Calculated properties

compound & space group & case & method & remark & highest zone-center phonon frequency [cm-1] & experiment \\
\hline
2H-Si & - & +3% [1-100]/[0001] shear strain & DFT-LDA & without LO-TO splitting & 508 & unstrained Si (4-layer polytype, P63/mmc): highest zone-centre phonon 516 cm⁻¹ (powder, Raman at room temperature) \\
Ta2NbSi & Ama2 & +1% biaxial strain in the (010) plane, other dimensions held & DFT (PBEsol) & without LO-TO splitting & 259 & - \\